DFT results

| crystal | symmetry | system | theory | remark | result | experiment |
|---|---|---|---|---|---|---|
| TaNb₅Mo₆ | C2/m, #12 | Hf replacing Nb (site 3 of 3), 1-in-10 replacement | GGA-PBEsol | - | substitution energy E_sub 0.30 eV | - |
| Mg₂CuInSe₄ | Cm, #8 | Zn replacing In, 1-in-6 replacement | r²SCAN | - | computed largest gap near E_F 0.520 eV; computed highest occupied to lowest unoccupied eigenvalue gap 0.000 eV | - |
| Ti₆TaCo₅ | Immm, #71 | - | r²SCAN | doubtful; without LO-TO splitting | ω_max(Γ) 302 cm-1 | - |
| Ca₃AsP₂ | P6̄2m, #189 | neutral N interstitial defect, 36-atom simulation cell | GGA-PBEsol | doubtful | net spin magnetic moment per cell 0.498 Bohr magnetons; maximum spin magnetic moment on a single atom 0.079 Bohr magnetons | - |
| Y₆ScInN₈ | P2/m, #10 | - | HSE | - | computed largest gap near E_F 1.462 eV; computed highest occupied to lowest unoccupied eigenvalue gap 1.462 eV | - |
| Ta₂W₃MoN₆ | Cm, #8 | neutral Ta-on-W antisite defect (site 3 of 3), 36-site supercell, all Δμ = 0 relative to the elemental phases | r2SCAN+D3(BJ) | doubtful: it includes the strain energy of another functional's geometry | formation enthalpy -2.21 eV | - |
| Ru₃Rh₃Co(112̄0) slab | R3m, #160 | film 5.3 angstroms in thickness | GGA-PBEsol | - | surface energy per unit area 3.00 J/m2 | - |
| HfCr₂Al₅ | C2/m, #12 | Ti replacing Hf, 1-in-4 replacement | GGA-PBEsol | doubtful | density of states within about 0.4 eV of the Fermi energy 0.642 states/eV per atom; spin polarization near E_F -1.45 %; net spin magnetic moment per cell 0.158 Bohr magnetons; maximum spin magnetic moment on a single atom 1.987 Bohr magnetons | - |
| HfTi₄MoN₆ | C2/m, #12 | - | OFR2 | - | computed band gap 0.00 eV | - |
| MgSnP₂O₈ | C2/m, #12 | - | r²SCAN | - | volume per atom 11.3 A^3/atom | - |
| In₃GaAl₃P₇ | R3m, #160 | Sn replacing In (site 1 of 3), 1-in-9 replacement | optB88-vdW | - | computed largest gap near E_F 1.028 eV; computed highest occupied to lowest unoccupied eigenvalue gap 0.000 eV | - |
| W₄SiSe₇ | P6̄m2, #187 | near configuration | rVV10 | - | E(pair) − E(isolated defects) -0.683 eV | - |
| ScPd₅Zn₄(101) slab | P4/mmm, #123 | film 9.3 angstroms in thickness | PET-OMAD-S (machine-learned potential) | - | surface energy per unit area 1.62 J/m2 | - |
| InGaPAs | Pmm2 | (100) surface, 10.1 Å film | r²SCAN | - | EA 4.10 eV | - |
| CsSrBiBr₆ | P312, #149 | neutral Br-site vacancy, 27-site supercell, all Δμ = 0 relative to the elemental phases | MACE-MPA-0 (machine-learned potential) | - | formation enthalpy 2.31 eV | - |
| Sc₂Pd₃Sn₂(112̄0) slab | R3m, #160 | film 6.8 angstroms in thickness | HISS | - | vacuum work function 4.10 eV | - |
| LaNpAu₄Ge₄ | Cmmm, #65 | - | GGA-PBEsol | - | density of states within about 0.4 eV of the Fermi energy 1.699 states/eV per atom; maximum zone-centre vibrational frequency of the computational cell 285.6 cm-1 | - |
| Nb₃Au₂ | I4/mmm, #139 | - | r²SCAN | - | density of states within about 0.4 eV of the Fermi energy 0.618 states/eV per atom | - |
| In3GaAl4P8 | P3m1 | neutral P vacancy (site 8 of 8), 48-atom cell | HSE | - | computed largest gap near E_F 0.696 eV; computed highest occupied to lowest unoccupied eigenvalue gap 0.000 eV; net spin magnetic moment per cell 1 Bohr magnetons; maximum spin magnetic moment on a single atom 0.077 Bohr magnetons | - |
| Ti₂Nb₂C₃(001) slab | C2/m, #12 | film 10.5 angstroms in thickness | GGA-PBEsol | - | surface energy per unit area 2.71 J/m2 | - |
| Mg₃Pt₇ | C2/m, #12 | - | GGA-PBEsol | without LO-TO splitting | ω_max(Γ) 314 cm-1 | - |
| Zr₂Cu₃AgSi₄ | C222, #21 | - | PET-OMAD-S (machine-learned potential) | - | bulk modulus B_0 142 GPa | - |
| OsTlCl₆ | R3̄m, #166 | neutral Cl-on-Os antisite defect, 32-atom simulation cell | BLYP | - | net spin magnetic moment per cell 3 Bohr magnetons; maximum spin magnetic moment on a single atom 1.730 Bohr magnetons | - |
| ZrPd₂Cu(100) slab | Pmmn, #59 | film 4.6 angstroms in thickness | vdW-DF3-opt1 | doubtful: it includes the strain energy of another functional's geometry | surface energy per unit area 1.76 J/m2 | - |
| Pd₂Ag₇(101̄0) slab | P3̄1m, #162 | film 12.8 angstroms in thickness | GAM | doubtful | density of states within about 0.2 eV of the Fermi energy 0.368 states/eV per atom | - |
| Tl₂ZrBr₆ | R3̄, #148 | sheet, 2-layer slab | mTASK | - | ionization potential 7.16 eV | - |
| LuScC₃N₆ | R3, #146 | - | HSE12s | - | directional harmonic mean hole mass ⟨1/m_h*⟩⁻¹ 1.104 m_0 | - |
| CuPtF₆ | R3̄, #148 | Bi replacing Pt, 1-in-4 replacement | MVS | doubtful: the run may have ended in a false, metastable or unconverged electronic or spin state | density of states within about 0.4 eV of the Fermi energy 0.295 states/eV per atom; spin polarization near E_F -70.32 %; net spin magnetic moment per cell 4.904 Bohr magnetons; maximum spin magnetic moment on a single atom 0.893 Bohr magnetons | - |
| Zr₃Ta₄C₇ | P1̄, #2 | neutral Zr-site vacancy (site 2 of 2), 42-atom simulation cell | r²SCAN | - | density of states within about 0.4 eV of the Fermi energy 0.258 states/eV per atom | - |
| Ba₄Mg₄Bi₂SbAsH₄ | Pm, #6 | - | PET-OMAD-S (machine-learned potential) | - | bulk modulus B_0 30 GPa | - |
| Hf4NbC5 | I4/m | (100) surface, 3.6 Å film | r2SCAN+SOC | - | vacuum work function 3.82 eV | - |
| monoclinic lanthanum orthovanadate | - | P replacing O (site 2 of 4), 1-in-16 replacement | DD-RSH-CAM | - | computed largest gap near E_F 3.446 eV; computed highest occupied to lowest unoccupied eigenvalue gap 3.446 eV; net spin magnetic moment per cell 1 Bohr magnetons; maximum spin magnetic moment on a single atom 0.763 Bohr magnetons | LaVO4 (P21/c): optical gap 3.4 eV (roughly, from a Tauc plot that assumes an indirect gap, at room temperature, by diffuse reflectance, on a polycrystal) |